{"compound": "CoIrZrMg", "space_group": "F-43m, #216", "method": "PET-OMat-S (machine-learned potential)", "remark": "without LO-TO splitting", "highest phonon wavenumber at q = 0 (without LO–TO splitting) [1/cm]": 302}
{"compound": "MnCo", "space_group": "Pmma", "system": "+1% biaxial strain in the (001) plane", "method": "HSEsol", "remark": "without LO-TO splitting", "highest phonon wavenumber at q = 0 (without LO–TO splitting) [1/cm]": 320}
{"compound": "GaIn4AsSb4", "space_group": "Imm2, #44", "system": "at 3 GPa", "method": "PET-OMat-S (machine-learned potential)", "remark": "without LO-TO splitting", "highest phonon wavenumber at q = 0 (without LO–TO splitting) [1/cm]": 211}
{"compound": "Ir2Cu", "space_group": "P-3m1, #164", "method": "DFT-HSE06", "remark": "without LO-TO splitting", "highest phonon wavenumber at q = 0 (without LO–TO splitting) [1/cm]": 236}
{"compound": "W2Mo2Ir3Pt", "space_group": "Cmm2", "method": "PET-OMat-S (machine-learned potential)", "remark": "without LO-TO splitting", "highest phonon wavenumber at q = 0 (without LO–TO splitting) [1/cm]": 226}
{"compound": "cotunnite-type PbBr2", "space_group": "Pnma, #62", "method": "PET-OMAD-S (machine-learned potential)", "remark": "without LO-TO splitting", "highest phonon wavenumber at q = 0 (without LO–TO splitting) [1/cm]": 141}
{"compound": "KIBr2", "space_group": "P63/mmc, #194", "method": "MACE-MPA-0 (machine-learned potential)", "remark": "without LO-TO splitting", "highest phonon wavenumber at q = 0 (without LO–TO splitting) [1/cm]": 226}
{"compound": "zinc-blende BeS", "space_group": "F-43m, #216", "system": "-1.5% biaxial strain in the (111) plane", "method": "DFT-r2SCAN", "remark": "without LO-TO splitting", "highest phonon wavenumber at q = 0 (without LO–TO splitting) [1/cm]": 582}
{"compound": "AlGaBSb3", "space_group": "Imm2, #44", "method": "DFT (LDA)", "remark": "without LO-TO splitting", "highest phonon wavenumber at q = 0 (without LO–TO splitting) [1/cm]": 517}
{"compound": "Au3Ca2Sr", "space_group": "P4/mmm, #123", "method": "DFT-HSE06", "remark": "without LO-TO splitting", "highest phonon wavenumber at q = 0 (without LO–TO splitting) [1/cm]": 186}
{"compound": "Mg3BN3", "space_group": "P4/mmm, #123", "system": "+2.4% uniaxial strain along [001]", "method": "DFT-PBEsol", "remark": "without LO-TO splitting", "highest phonon wavenumber at q = 0 (without LO–TO splitting) [1/cm]": 1721}
{"compound": "B3 AlP", "system": "+3% shear strain between [110] and [001]", "method": "DFT-PBEsol", "remark": "without LO-TO splitting", "highest phonon wavenumber at q = 0 (without LO–TO splitting) [1/cm]": 437, "lab value": "unstrained AlP (F-43m): zone-centre TO phonon = 54.6 meV (300 K)"}
{"compound": "Pd7Ti", "space_group": "I4/mmm, #139", "system": "+2.4% biaxial strain in the (100) plane", "method": "DFT-r2SCAN", "remark": "without LO-TO splitting", "highest phonon wavenumber at q = 0 (without LO–TO splitting) [1/cm]": 214}
{"compound": "Hf2Ti2O", "space_group": "P4/mmm", "system": "+1% uniaxial strain along [110]", "method": "DFT-r2SCAN", "remark": "doubtful; without LO-TO splitting", "highest phonon wavenumber at q = 0 (without LO–TO splitting) [1/cm]": 479}
{"compound": "zinc-blende BeSe", "space_group": "F-43m, #216", "method": "CAM-B3LYP", "remark": "without LO-TO splitting", "highest phonon wavenumber at q = 0 (without LO–TO splitting) [1/cm]": 509, "lab value": "BeSe (F-43m): highest zone-centre phonon = 501 cm⁻¹ (film, Raman scattering)"}
{"compound": "MgSc2C", "space_group": "R-3m", "system": "on the lattice of MgSc2O", "method": "DFT-HSE06", "remark": "without LO-TO splitting", "highest phonon wavenumber at q = 0 (without LO–TO splitting) [1/cm]": 544}